First-principles data

PBEsol, quasi-harmonic to first order gives LaAlSi (space group I41md) a PBEsol coefficient of linear thermal expansion (CLTE) at 300 K, averaged over the three axes of 10.0 10⁻⁶/K, an average α<sub>L</sub> (PBEsol, 300–1000 K) of 10.9 10⁻⁶/K and a thermodynamic Gruneisen parameter γ<sub>th</sub> from PBEsol at T = 300 K of 1.46. DFT-r2SCAN gives Mg<sub>2</sub>Zn<sub>3</sub>Ge<sub>4</sub>P<sub>9</sub> (space group C2) a calculated E<sub>gap</sub> of 0.00 eV. In the lab, AgI (B4, P63mc) shows a density of 5.709 g/cm³. In the lab, AgI (phase not stated) shows a cohesive energy of 453.23 kJ/mol, or 2.3487 eV per atom (298 K). r2SCAN+rVV10 gives AgI (space group Fm-3m) a ρ of 6.97 g/cm^3, a formation energy with respect to competing phases of 13 meV/atom and an E<sub>coh</sub> per atom of 2.57 eV per atom. DFT-HSE06 gives Rb3As2Cl9 (space group P-3m1) a calculated E<sub>gap</sub> of 3.06 eV. r2SCAN+rVV10 gives Rb<sub>2</sub>Hg<sub>3</sub>Sn<sub>2</sub>F<sub>12</sub> (space group C2/m) an atomic volume of 17.1 Å^3/atom. DFT-r2SCAN gives NaLi<sub>2</sub>Br<sub>3</sub> (space group P-3m1) a magnetization M of 0.00 μ_B/atom. DFT-HSE06 predicts that PNO4 (space group P21/c) has a calculated E<sub>gap</sub> of 3.90 eV. rev-vdW-DF2 predicts that SrI<sub>2</sub>F (space group P4/nmm) has an atomic volume of 31.7 Å^3/atom. r2SCAN+rVV10 gives Sn<sub>2</sub>WO<sub>6</sub> (space group P3) a conduction-band density of states effective mass of 1.33 m_0, an effective electron mass m<sub>n</sub>* in the direction of lowest mass of 0.74 m_0, a heaviest principal electron mass of 4.77 m_0, a splitting between the lowest and next conduction bands at the conduction band minimum of 1.33 eV, a hole DOS mass of 1.87 m_0 and a m<sub>h</sub>* along the lightest direction of 0.72 m_0. DFT-r2SCAN gives Li3Ba (space group P-3m1) (remark: the magnetic order is undecided) a magnetization M of 0.10 μ_B/atom. r2SCAN+rVV10 predicts that Rb<sub>2</sub>ZrAs<sub>2</sub> (space group I-42d) has an enthalpy of formation of -0.77 eV per atom. r2SCAN+rVV10 gives TaO<sub>2</sub>(ClO<sub>2</sub>) (space group P2<sub>1</sub>) a frequency of the lowest-lying optical mode of 48 1/cm, a maximum zone-center phonon frequency with LO-TO splitting of 960 1/cm, a summed width of the hyperbolic frequency windows of 588 1/cm and a lowest polar phonon frequency of 84 1/cm. a calculation of effective masses (r2SCAN on HSE06's structure, without spin-orbit coupling) predicts that InSnSbO<sub>6</sub> (space group P312) has an avg. m<sub>h</sub>* of 4.11 m_0, a conduction-band density of states effective mass of 0.20 m_0, an effective electron mass m<sub>n</sub>* in the direction of lowest mass of 0.20 m_0, a heaviest principal electron mass of 0.20 m_0, a splitting between the lowest and next conduction bands at the conduction band minimum of 5.00 eV and a hole DOS mass of 22.40 m_0. DFT-r2SCAN predicts that ordered Ge<sub>0.5</sub>Si<sub>0.5</sub>O<sub>2</sub> (space group Cmcm) has a shear modulus of elasticity of 95.4 GPa and a Young's modulus of elasticity of 233 GPa. DFT-r2SCAN predicts that beta-germanium monotelluride has a magnetization M of 0.00 μ_B/atom. DFT-PBE gives KPt2Ge2 (space group I4/mmm) a ρ of 8.20 g/cm^3, a formation energy with respect to competing phases of 15 meV/atom, an E<sub>coh</sub> per atom of 4.32 eV per atom and a total density of states (TDOS) at E<sub>F</sub> of 0.57 per eV per atom. Measurements on Mn3B4 (Immm) find a band gap of 0 eV (metallic, no gap). DFT-PBE predicts that Mn<sub>3</sub>B<sub>4</sub> (space group Immm) has a calculated E<sub>gap</sub> of 0.00 eV. a fit to the RPA's screening (on r2SCAN's bands) gives ordered Ga<sub>0.5</sub>Al<sub>0.5</sub>Cl<sub>3</sub> (space group P312) a screening parameter μ of 1.31 Å⁻¹. r2SCAN+rVV10 predicts that rubidium lead tribromide (RbPbBr<sub>3</sub>) (space group P4/mbm) has a maximum eigenvalue of the hole effective-mass tensor of 0.32 m_0, an energy separation to the next band at the valence band maximum of 1.18 eV, a closest approach in energy of the next band to the lowest conduction band in the vicinity of the CBM of 0.25 eV and a minimum splitting between the top two valence bands near the VBM of 1.04 eV. DFT-HSE06 predicts that CuBe<sub>2</sub>BS<sub>4</sub> (space group Pna2<sub>1</sub>) has a calculated E<sub>gap</sub> of 3.28 eV. r2SCAN with independent particles and HSE06's gap, at long wavelengths predicts that Sn5O2(PO4)2 (space group C2) has a Δn(ω→0) in the IPA of 0.102 and an index of refraction n(λ → ∞) at the independent-particle level of 2.05. In experiments on PbSeO4 (Pnma), the volume is 14.37 Å³/atom (diffraction). DFT-r2SCAN predicts that lead selenate (PbSeO<sub>4</sub>) (space group I4<sub>1</sub>/a) has an atomic volume of 14.4 Å^3/atom. DFT-r2SCAN predicts that ZrSnO4 (space group Pca21) has a ρ of 6.22 g/cm^3 and an E<sub>coh</sub> per atom of 6.16 eV per atom. a learned potential, harmonic, on a structure that the potential relaxed and DFT didn't gives ordered AgTe<sub>0.25</sub>S<sub>1.75</sub> (space group R3) a lowest Γ-point optical phonon frequency from a machine-learned potential (negative if imaginary) of 54 1/cm, a highest zone-centre mode wavenumber from an ML force field neglecting LO/TO splitting of 537 1/cm, a minimum phonon frequency over cell-doubling q-points with a machine-learned interatomic potential (negative values denote imaginary frequencies) of 8 1/cm, a frequency of the most unstable phonon mode with a machine-learned interatomic potential (negative, or 0 if all modes are stable) of 0 1/cm, a maximum phonon frequency (machine-learning potential) of 537 1/cm and an average phonon frequency from a machine-learning interatomic potential of 173 1/cm. r2SCAN, static, by perturbation theory gives ZnMoTeO<sub>6</sub> (space group P2<sub>1</sub>2<sub>1</sub>2) a powder average of the second-order non-linear coefficient d at zero frequency of 5.07 pm/V and a maximum static SHG coefficient for parallel polarizations of 6.93 pm/V. r2SCAN+rVV10 predicts that BaCdPb (space group P63/mmc) has a ρ of 7.29 g/cm^3, a formation energy with respect to competing phases of 30 meV/atom, an E<sub>coh</sub> per atom of 2.81 eV per atom and a total density of states (TDOS) at E<sub>F</sub> of 0.07 per eV per atom. DFT-r2SCAN predicts that YGaO3 (space group P63/mmc) has an enthalpy of formation of -2.98 eV per atom. r2SCAN+rVV10 gives TlScSe2 (space group P-3m1) a ρ of 6.51 g/cm^3 and an E<sub>coh</sub> per atom of 4.42 eV per atom. r2SCAN+rVV10 predicts that RbSn<sub>2</sub>F<sub>5</sub> (space group I4/mmm) has an atomic volume of 17.1 Å^3/atom. the Wannier-Mott model (on r2SCAN's masses and permittivity) predicts that mercury(I) fluoride (HgF) (space group I4/mmm) has an effective Bohr radius of the Mott-Wannier exciton of 7.2 Å and an E<sub>b</sub> (Wannier-Mott) of 0.235 eV. DFT-PBE predicts that Ti<sub>3</sub>B<sub>2</sub>N<sub>2</sub> (space group R-3m) has a magnetization M of 0.00 μ_B/atom. DFT-HSE06 gives CdIn<sub>2</sub>Cl<sub>6</sub> (space group P312) a calculated E<sub>gap</sub> of 3.13 eV.